C<sub>16</sub>H<sub>16</sub>CoN<sub>2</sub>O<sub>4</sub> (space group P-1, triclinic)
functional: r2SCAN+rVV10
electron effective mass: 2.30 m_e

K3Al4(PO4)2F9 (space group P21/m)
functional: r²SCAN
energy above the ground-state hull: 0.0 meV atom⁻¹
energy of cohesion: 5.38 eV atom⁻¹
density ρ: 2.98 g/cm^3

sodalite-type Li<sub>4</sub>Be<sub>3</sub>(AsO<sub>4</sub>)<sub>3</sub>Cl
functional: r2SCAN shifted to the HSE06 gap
refractive index extrapolated to infinite wavelength: 1.62
high-frequency dielectric constant ε<sub>∞</sub>: 2.62
n at 589 nm: 1.63
Abbe's number: 61
optical absorption edge at 1 μm⁻¹ (direct transitions only): 6.63 eV
calculated optical absorption onset relative to E<sub>g</sub>: 0.02 eV

cubic vacancy-ordered double perovskite rubidium hexaiodostannate(IV)
functional: HSE
calculated band gap: 0.68 eV

AgC<sub>2</sub>S<sub>2</sub>O<sub>6</sub>F<sub>6</sub> (silver(II) trifluoromethanesulfonate) (space group P-1, triclinic)
functional: HSE
largest absolute integrated magnetization in any Ag atomic sphere: 0.58 μ_B

copper scandium oxide Cu<sub>2</sub>Sc<sub>2</sub>O<sub>5</sub> (space group Pna2<sub>1</sub>, orthorhombic)
functional: r²SCAN
hole eff. mass (c direction): 5.9 m_e
hole eff. mass (a direction): 6.6 m_e
b-axis hole mass m<sub>h</sub>,b: 14 m_e

Ra<sub>3</sub>Si<sub>6</sub>O<sub>12</sub>N<sub>2</sub> (space group P-3, trigonal)
functional: r²SCAN
Si 3p orbital occupancy per atom: 1.0
barycentre of the filled part of the Si 3p band referenced to the valence band edge E<sub>v</sub>: -4.72 eV
O 2p orbital occupancy per atom: 5.2
barycentre of the filled part of the O 2p band referenced to the valence band edge E<sub>v</sub>: -2.69 eV
N 2p orbital occupancy per atom: 4.7
barycentre of the filled part of the N 2p band referenced to the valence band edge E<sub>v</sub>: -3.24 eV

Na<sub>3</sub>SrB<sub>5</sub>O<sub>10</sub> (space group P-1, triclinic)
functional: r²SCAN
cell volume per atom: 11.7 Å3/atom
experiment: volume 11.75 Å³/atom (200 K, diffraction)

La<sub>8</sub>Sb<sub>3</sub>Te<sub>4</sub>Se (space group R-3m, rhombohedral)
functional: r2SCAN+rVV10
N(E<sub>F</sub>) with SOC: 0.46 per eV per atom

potassium thallium uranium chloride KTlUCl<sub>6</sub> (space group P-31c, trigonal)
functional: HSE
largest absolute integrated magnetization in any U atomic sphere: 1.88 μ_B

MgSnTeO<sub>6</sub> (space group P-31c, trigonal), Mössbauer hyperfine parameters of 119Sn
functional: r²SCAN
isomeric shift of Sn referred to CaSnO<sub>3</sub> or SnO<sub>2</sub>: -0.01 mm/s
QS(Sn): 0.01 mm/s
EFG V<sub>zz</sub> (Sn): -0.152 ×10²¹ V/m²
electric field gradient asymmetry η at the tin nucleus: 0.00

C<sub>20</sub>H<sub>19</sub>F (space group P-1, triclinic)
functional: r2SCAN+rVV10
energy above the ground-state hull: 137 meV atom⁻¹
energy of cohesion: 5.08 eV atom⁻¹
density ρ: 1.35 g/cm^3

ErIrGa intermetallic (space group Pnma, orthorhombic)
functional: r²SCAN
Er 5d orbital occupancy per atom: 2.1
E<sub>F</sub>-referenced center of mass of the occupied Er 5d partial DOS: -2.86 eV
Ir 5d orbital occupancy per atom: 8.1
E<sub>F</sub>-referenced center of mass of the occupied Ir 5d partial DOS: -2.64 eV
Ga 4s orbital occupancy per atom: 1.1
E<sub>F</sub>-referenced center of mass of the occupied Ga 4s partial DOS: -7.02 eV

CsTlNbCl6 (space group C2/c)
functional: HSE
largest absolute integrated magnetization in any Nb atomic sphere: 0.64 μ_B

Y<sub>2</sub>Pd<sub>3</sub>AuSn<sub>4</sub> intermetallic (space group P-4m2, tetragonal)
functional: r²SCAN
average Y Bader charge: 1.76 e
average Pd Bader charge: -1.02 e
average Au Bader charge: -0.99 e
average Sn Bader charge: 0.13 e

CaZn(SO<sub>4</sub>)<sub>2</sub> (space group P-3, trigonal)
functional: r²SCAN
E(VB) − E(VB−1): 0.00 eV